Simulation summary

* Pb2Lu2O5 (P-4m2, #115): DFT-r2SCAN mean atomic volume 17.4 A^3/atom
* LiSc5Zr3N9 (Fmm2, #42): DFT-r2SCAN mean atomic volume 11.5 A^3/atom
* Al3Zr10N16 (R-3m, #166): DFT-r2SCAN mean atomic volume 12.4 A^3/atom
* InTi5N4 (P-3m1, #164): DFT-r2SCAN mean atomic volume 11.4 A^3/atom
* NaMg2AlS4 (Pmn21): r2SCAN+rVV10 mean atomic volume 22.7 A^3/atom
* HfSnO3 (R3m): DFT-HSE06 mean atomic volume 14.4 A^3/atom
* ScTi2W2MoC6 (P6_3/mmc, #194): DFT-r2SCAN mean atomic volume 10.4 A^3/atom
* Be5Si2N6 (C2/c, #15): DFT-HSE06 mean atomic volume 7.7 A^3/atom
* WSeS (tungsten sulfoselenide) (P-3m1, #164): r2SCAN+rVV10 mean atomic volume 19.3 A^3/atom
* In4As3Se (I-42m, #121): r2SCAN+rVV10 mean atomic volume 29.5 A^3/atom
* Fe12GaSi3 (R-3m, #166): DFT-r2SCAN mean atomic volume 11.4 A^3/atom
* c-zirconium(IV) nitride: DFT-HSE06 mean atomic volume 10.9 A^3/atom; vs observed: volume = 10.94 Å³/atom (diffraction)
* Cs3As9P2 (Pbcn, #60): r2SCAN+rVV10 mean atomic volume 34.2 A^3/atom
* Dy2Se3 (dysprosium(III) selenide) (Pnma, #62): DFT-r2SCAN mean atomic volume 24.4 A^3/atom
* CsAl2I6F (Pa-3): DFT-r2SCAN mean atomic volume 47.4 A^3/atom
* Ga4Hf3Sn2O16 (C2/m): DFT-r2SCAN mean atomic volume 12.1 A^3/atom